Calculated properties

crystal	space group	system	theory	calculated energy band gap [eV]	measured
hexagonal Laves phase TaCr2	-	-	vdW-DF3-opt1	0.00	-
vacancy-ordered double perovskite cesium hexabromotellurate(IV)	-	+1.5% strain along the [001] axis, no transverse cell relaxation	HSE06 hybrid DFT	2.84	unstrained Cs2TeBr6 (Fm-3m): optical gap = 2.2 eV (optical)
TiNiCo6	I4/mmm	-	WC	0.00	-
WRe2S6	P-6m2	-	rev-vdW-DF2	0.00	-